Simulation summary

Task: estimate the DFT (LDA) result for monoclinic Ca1 Cd1 I4 (C2/m, #12).
Answer: mean electron mass 0.57 m_e

Task: estimate the r²SCAN+rVV10 result for As3N5 (Imm2) (-2.4% biaxial strain in the (100) plane).
Answer: volume 10.7 Å³/atom

Task: estimate the PBE+D3(BJ) result for orthorhombic Au1 Bi1 Cl4 (Cmmm, #65).
Answer: volume 28.7 Å³/atom

Task: estimate the DFT-PBEsol result for hcp Zn (P63/mmc).
Answer: volume 14.2 Å³/atom
In experiments on it, the volume is 15.21 Å³/atom (diffraction).

Q: What does DFT-PBE give for hexagonal S6 Si1 W6 Zn1 (P-6, #174)?
A: The energy of formation is -0.12 eV/atom.

Task: estimate the PET-OMat-S (machine-learned potential) result for cubic strontium sulphide (Fm-3m, #225) (lattice fixed to that of SrSe) (remark: without LO-TO splitting).
Answer: top optical phonon 125 cm-1
As measured, unstrained SrS (Fm-3m) has a zone-centre TO phonon of 185 cm⁻¹.

Task: estimate the DFT (LDA) result for Al2AsSb (R3m).
Answer: volume 25.6 Å³/atom

Task: estimate the optB88-vdW result for cubic nickel (Fm-3m, #225).
Answer: density of states within about 0.2 eV of the Fermi level 1.690 states/eV per atom, mean Fermi velocity 2.729 10⁵ m/s, spin polarisation near the Fermi level -79.75 %, shear modulus (Hill average) 89.41 GPa, Young's modulus (Hill average) 233.3 GPa and elastic constant C11 274.2 GPa
When it is measured, the shear modulus is 85.8 GPa, the Young's modulus is 207 GPa (bulk) and the C11 is 250 GPa (298 K).

Task: estimate the rev-vdW-DF2 result for monoclinic ordered Sn0.5Ge0.5Se0.5Te0.5 (Pm, #6).
Answer: lattice constant a 4.600 Å, lattice constant b 4.171 Å, lattice constant c 11.61 Å, density 5.934 g/cm³, mean distance to the nearest neighbour 2.734 Å and β of the conventional cell 90.57 °

Q: What does Stillinger-Weber (force field) give for orthorhombic Se1 Te2 Zn3 (Imm2, #44)?
A: The lowest optical phonon at the zone centre (negative if imaginary) is 76.50 cm⁻¹.

Q: What does DFT-PBE give for monoclinic ordered MgSe0.25Te0.75 (Cm, #8) (+1.5% biaxial strain parallel to (001))?
A: The lattice constant a is 16.86 Å, the lattice constant b is 4.586 Å, the lattice constant c is 7.746 Å, the density is 3.541 g/cm³, the mean distance to the nearest neighbour is 2.720 Å and the shortest distance from Se to its first shell of neighbours is 2.639 Å.

Q: What does DFT-PBE give for orthorhombic ordered Sn0.5Ge0.5HfO4 (Cmm2, #35) (under an applied pressure of 6 GPa)?
A: The lattice constant a is 6.658 Å, the lattice constant b is 6.670 Å, the lattice constant c is 6.304 Å, the density is 8.022 g/cm³, the mean distance to the nearest neighbour is 1.984 Å and the shortest distance from Ge to its first shell of neighbours is 1.924 Å.

Q: What does DFT (LDA) give for trigonal Al2 As3 In1 (P3m1, #156)?
A: The mean electron mass is 0.06 m_e.

Q: What does MACE-MPA-0+D3(BJ) (machine-learned potential) give for trigonal Al2 In1 P3 (P3m1, #156) (under an applied pressure of 4 GPa)?
A: The volume is 21.0 Å³/atom.

Q: What does SevenNet-l3i5+D3(BJ) (machine-learned potential) give for tetragonal Bi1 Li1 O2 (P4mm, #99)?
A: The energy of formation is -1.50 eV/atom.

Task: estimate the vdW-DF-C09 result for triclinic ordered Sn0.5Ge0.5S (P1, #1).
Answer: energy of formation -0.65 eV/atom